We ran r²SCAN on monoclinic YCuS₂ in P2₁/c, No. 14 and found that its volume is 18.6 Å³ per atom. Measurements on YCuS2 (Pnma) find a volume of 21.06 Å³/atom (diffraction).
We ran r²SCAN on trigonal BaEuAl₄O₈ in P-31m, No. 162 (remark: the magnetic order is undecided) and found that its net spin moment is 0.50 μ_B/atom.